DFT results

DFT (PBEsol) run on ordered ZrSiTe0.5Se0.5 (P4mm) (remark: doubtful) finished: Drude plasma energy (mean over directions) = 1.834 eV, Drude plasma energy (in the basal plane) = 2.197 eV, Drude plasma energy (along c) = 0.665 eV, resistivity times mean free path, ρλ (along c) = 432.4 10⁻¹⁶ Ω m²
r2SCAN meta-GGA run on Sn3Te (P4/mmm) finished: Drude plasma energy (mean over directions) = 6.548 eV, Drude plasma energy (in the basal plane) = 6.371 eV, Drude plasma energy (along c) = 6.888 eV, resistivity times mean free path, ρλ (mean over directions) = 14.11 10⁻¹⁶ Ω m², resistivity times mean free path, ρλ (in the basal plane) = 14.91 10⁻¹⁶ Ω m², resistivity times mean free path, ρλ (along c) = 12.74 10⁻¹⁶ Ω m²
DFT (PBEsol) run on AuInPd2 (P4/mmm) finished: Drude plasma energy (mean over directions) = 6.212 eV, Drude plasma energy (in the basal plane) = 6.719 eV, Drude plasma energy (along c) = 5.047 eV, resistivity times mean free path, ρλ (mean over directions) = 11.83 10⁻¹⁶ Ω m², resistivity times mean free path, ρλ (in the basal plane) = 10.03 10⁻¹⁶ Ω m², resistivity times mean free path, ρλ (along c) = 18.43 10⁻¹⁶ Ω m²
DFT (PBEsol) run on ScYIr4 (F-43m) finished: Drude plasma energy (mean over directions) = 2.571 eV, resistivity times mean free path, ρλ (mean over directions) = 22.04 10⁻¹⁶ Ω m², Poisson's ratio (Hill average) = 0.311, longitudinal speed of sound in a polycrystal = 4.935 km/s, transverse speed of sound in a polycrystal = 2.582 km/s, elastic Debye temperature = 334.6 K
DFT (PBEsol) run on ordered LaCuGe0.5Sn0.5 (P-6m2) (remark: doubtful) finished: Drude plasma energy (mean over directions) = 2.310 eV, Drude plasma energy (along c) = 1.259 eV, resistivity times mean free path, ρλ (mean over directions) = 43.62 10⁻¹⁶ Ω m², resistivity times mean free path, ρλ (along c) = 94.84 10⁻¹⁶ Ω m²
DFT (PBEsol) run on HfV4W (F-43m) finished: Drude plasma energy (mean over directions) = 2.983 eV, resistivity times mean free path, ρλ (mean over directions) = 8.674 10⁻¹⁶ Ω m², Poisson's ratio (Hill average) = 0.421, longitudinal speed of sound in a polycrystal = 4.822 km/s, transverse speed of sound in a polycrystal = 1.780 km/s, elastic Debye temperature = 245.7 K
DFT (PBEsol) run on IrAg3 (Pm-3m) finished: Drude plasma energy (mean over directions) = 5.594 eV, resistivity times mean free path, ρλ (mean over directions) = 8.602 10⁻¹⁶ Ω m²
r2SCAN meta-GGA run on rock-salt HfN, [110]–[001] shear strain: +1.8% (remark: doubtful: the differences between the cells may be largely numerical noise or rounding) finished: Drude plasma energy (mean over directions) = 9.270 eV, resistivity times mean free path, ρλ (mean over directions) = 6.700 10⁻¹⁶ Ω m² [experiment: HfN (Fm-3m): plasma energy = 8.09 eV (film, 295 K, Drude-Lorentz fit to published optical spectra)]
DFT (PBEsol) run on BaAuSi (Pmma), keeping the SrAuSi lattice finished: Drude plasma energy (mean over directions) = 3.866 eV, resistivity times mean free path, ρλ (mean over directions) = 22.21 10⁻¹⁶ Ω m²
DFT (PBEsol) run on SrCd2SnSi (I4mm) finished: Drude plasma energy (mean over directions) = 4.195 eV, Drude plasma energy (in the basal plane) = 4.173 eV, Drude plasma energy (along c) = 4.236 eV, resistivity times mean free path, ρλ (mean over directions) = 18.85 10⁻¹⁶ Ω m², resistivity times mean free path, ρλ (in the basal plane) = 20.16 10⁻¹⁶ Ω m², resistivity times mean free path, ρλ (along c) = 16.68 10⁻¹⁶ Ω m²
DFT (PBEsol) run on Au2Cu2In (C2/m) (remark: doubtful) finished: Drude plasma energy (mean over directions) = 8.077 eV
DFT (PBEsol) run on Sc2TiN2 (R-3m) (remark: doubtful) finished: Drude plasma energy (mean over directions) = 2.403 eV, Drude plasma energy (along c) = 1.495 eV